DFT results

formula & space group & system & lab value & theory & remark & calculated smallest direct gap [eV] \\
\hline
fluorite-type BaF₂ & - & initial structure: fluorite & smallest direct gap 11.0 eV (far-UV reflectance) & DFT (LDA) & - & 6.554 \\
α-Sn & - & biaxially strained by +4.5% in the (001) plane & unstrained Sn (α, Fd-3m): band gap 0.0 eV (0 K) & DFT-HSE06 & doubtful & 0.600 \\
B1 MgSe & - & - & MgSe (zinc blende, F-43m): band gap 4.05 eV (300 K) & DD-r2SCANH & - & 4.354 \\
GaCl₂I & C2/m, no. 12 & - & - & HSE06+D3 & - & 4.234 \\
chalcopyrite ZnGeAs₂ & - & -1% [100] uniaxial strain & unstrained ZnGeAs2 (chalcopyrite, I-42d): band gap 1.15 eV (at Γ) & mBEEF & - & 0.588 \\
In₃Al₂P₂As₃ & Imm2, no. 44 & shear strain of +4.5% between the [100] and [001] directions & - & DFT-r2SCAN & - & 1.075 \\
Ga₂Sb₂Te₅Se & Cm, no. 8 & at the lattice parameters of Ga₂Al₂Te₅Se & - & B3PW91 & - & 1.456 \\
LiTiPdGa & F4̄3m, no. 216 & - & - & r2SCAN0 & - & 2.395 \\